Calculated properties

Ti₃Te₄ (space group P6₃/m, no. 176) (using the Sb₃Te₄ cell parameters) was studied in r2SCAN+SOC, where its density of states within about 0.4 eV of the Fermi level equals 1.163 states/eV per atom.

Within PET-OMat-S+D3(BJ) (machine-learned potential), C₂₆H₃₄N₄ (space group P-1, no. 2) (at 1 GPa) is found to have a volume of 7.4 Å³/atom. In the lab, C26H34N4 (P-1) at ambient pressure shows a volume of 8.30 Å³/atom (173 K, diffraction).

Within optB86b-vdW, Mo₅Pt₃Ni₂ (space group Cm, no. 8) (at 10 GPa) is found to have a density of states within about 0.2 eV of the Fermi level of 0.831 states/eV per atom.

NpH2 (space group Fm-3m) (+2.4% biaxial strain in the (001) plane, other dimensions held) was studied in HSE (remark: not the ground state), where its net magnetic moment equals 1.20 μB/atom.

Within r2SCAN+SOC, Zr₂S (space group P6₃/mmc, no. 194) (at 10 GPa) is found to have a volume of 19.0 Å³/atom.

CsMg2Cd2As3 (space group Pmmm) was studied in PET-MAD-S 1.6 (machine-learned potential), where its volume equals 27.3 Å³/atom.

Within r²SCAN, Al₆Si₅ (space group R-3c, no. 167) (uniaxial [0001] strain of +1%) is found to have a hole mass (harmonic mean over directions) of 0.357 m_e, an energy relative to the unstrained cell of 0.951 meV/atom and a uniaxial stress, positive in tension of 1.571 GPa.

β-acetonitrile (C2H3N) (space group Cmc21) (at 2 GPa) was studied in MN15-L (remark: doubtful), where its hole mass (harmonic mean over directions) equals 1.563 m_e.

Within TASK, BaPdS2 (space group Cmcm) (-1% biaxial strain in the (001) plane) is found to have a mean electron effective mass of 0.69 m_e.

CoRuP₂ (space group P2₁/m, no. 11) was studied in PBEsol+DMFT, where its computed band gap equals 0.00 eV.

Hf3Zr3GeSi2 (space group P-62m) (+0.5% biaxial strain in the (11-20) plane) was studied in HSE, where its energy relative to the unstrained cell equals 0.834 meV/atom and its mean in-plane stress, positive in tension equals 1.276 GPa.

Within r²SCAN, Mo₄Cu₃ (space group Fmmm, no. 69) (uniaxial [001] strain of +3.6%) is found to have a longest distance from Mo to its first shell of neighbours of 3.076 Å and a mean transverse strain of -1.104 %.